Simulation summary

formula  symmetry  case  theory  remark  result  measured
ZrNiP  P6<sub>3</sub>/mmc  -  PBEsol  -  DOS within ~0.2 eV of E<sub>F</sub> 0.574 states/eV per atom; orientationally averaged unscreened plasma frequency 4.112 eV; bare in-plane plasma frequency ω<sub>p</sub>,ab 3.794 eV; ħω_p,c 4.685 eV; product of resistivity and electron mean free path, averaged over directions 11.68 10⁻¹⁶ Ω m²; ρ<sub>0λ</sub> within the basal plane 13.24 10⁻¹⁶ Ω m²  -
CoCu<sub>8</sub>  I4/mmm  -  PBEsol  -  min. optical phonon freq. at Γ (imag. as negative) 153.8 cm⁻¹  -
cristobalite-type aluminum phosphate  I-4  uniaxially strained by +0.75% along [100]  LDA  -  calculated energy gap 5.56 eV  unstrained AlPO4 (phase not stated): optical gap 8.1 eV
MgWRu<sub>2</sub>  P4/mmm  -  PBEsol  -  Debye temperature from elastic constants 403.6 K  -
Sn7C  P-43m  -  LDA  -  DOS within ~0.4 eV of E<sub>F</sub> 0.357 states/eV per atom; mixing energy relative to C and Sn in the Fd-3m structure 406.5 meV/atom  -
Pt<sub>4</sub>Ni<sub>3</sub>PdSi<sub>4</sub>  I-42m  -  r2SCAN  -  crystal density 12.38 g/cm3; mean nearest-neighbour (NN) spacing 2.327 Å; a-axis lattice constant 5.096 Å; c 12.14 Å; mean nearest-neighbour (NN) distance of nickel for a coordination number of 12 2.578 Å; mean nearest-neighbour (NN) distance of palladium for a coordination number of 12 2.613 Å  -
IrPt  R-3m  -  PBEsol  -  average volume per atom 14.5 Å^3/atom  -
NbPSe  Immm  -  optB88-vdW  -  average volume per atom 18.0 Å^3/atom  volume 17.15 Å³/atom (diffraction)
xenotime-type lutetium phosphate  -  uniaxially strained by +1.5% along [001]  sX-LDA  -  calculated lowest direct bandgap 7.650 eV  unstrained LuPO4 (I41/amd): optical gap 8.6 eV (host exciton creation energy)
MgCd<sub>3</sub>Pd<sub>6</sub>Si<sub>2</sub>  R3m  -  optB88-vdW  -  DOS within ~0.4 eV of E<sub>F</sub> 0.288 states/eV per atom  -
Sr<sub>2</sub>OI<sub>2</sub>  Ibam  -  WC  -  formation energy from the elements -2.50 eV atom⁻¹  -
InPbSb<sub>2</sub>  R-3m  -  OFR2  -  average volume per atom 29.0 Å^3/atom  -
Hf<sub>5</sub>Mo  Cmmm  -  r2SCAN+D3(BJ)-ATM  -  average volume per atom 20.9 Å^3/atom  -
Pb<sub>4</sub>SSe<sub>2</sub>Te  R3m  -  r2SCAN  -  formation energy from the elements -0.63 eV atom⁻¹  -
PdNi<sub>2</sub>Al  P4/mmm  uniaxially strained by -1.5% along [001], zero transverse strain  HISS  doubtful: it relaxed to a cell whose proportions differ from the given one's by over 8%  magnetization M 0.23 μB per atom  -
CuCl<sub>3</sub>  C2/m  -  PBE0  not the ground state  magnetization M 0.50 μB per atom  -
YScPdCu  Amm2  -  PBEsol  without LO-TO splitting  highest-frequency Γ mode without LO–TO splitting 195 cm⁻¹  -
InGa<sub>3</sub>Te<sub>2</sub>Se<sub>2</sub>  R3m  -  r2SCAN+D3(BJ)  -  a-axis lattice constant 3.974 Å; c 50.09 Å; crystal density 5.359 g/cm3; mean nearest-neighbour (NN) spacing 2.557 Å; min. Se–1NN distance 2.525 Å; longest Se bond length in the first coordination shell 2.528 Å  -
ScInAl2N4  C2/m  -0.8% biaxial strain in the (100) plane  PBEsol  -  average volume per atom 10.0 Å^3/atom  -
SrCdSn<sub>2</sub>O<sub>6</sub>  R3  -  PBEsol  -  static ε<sub>r</sub> 11.8  -
MgZn5CdO7  Cm  -  GW (G0W0 from r2SCAN)  -  calculated lowest direct bandgap 2.266 eV  -
CaPtSiGe<sub>2</sub>  I4mm  (110) plane strained biaxially by +2.4%, remaining dimensions unchanged  r2SCAN  -  DOS within ~0.2 eV of E<sub>F</sub> 0.324 states/eV per atom; E<sub>strain</sub> 14.40 meV/atom; average in-plane normal stress (+ tensile, − compressive) 4.764 GPa  -
Ti<sub>3</sub>Ir<sub>2</sub>Pt  P4/mmm  +2.4% (001) biaxial strain  r2SCAN  without LO-TO splitting  highest-frequency Γ mode without LO–TO splitting 305 cm⁻¹  -
ZnTe (zinc telluride)  P4<sub>2</sub>/mnm  -  PBEsol  -  ε<sub>∞</sub> (isotropic average) 8.351; lattice thermal conductivity at 300 K, averaged over x, y and z 5.398 W/(m·K); lattice thermal conductivity perpendicular to the c axis at 300 K 4.661 W/(m·K); c-axis lattice thermal conductivity at 300 K 6.872 W/(m·K); direction-averaged lattice contribution to the thermal conductivity at 300 K with every element isotopically pure 5.531 W/(m·K); mean long-wavelength refractive index 2.890  ZnTe (F-43m): electronic permittivity 7.28, thermal conductivity 0.18 W/(cm K) (300 K, lattice part), thermal conductivity 18 W/(m K) (300 K); ZnTe (zincblende, F-43m): refractive index 3.06 (single crystal, at 589 nm, 298 K)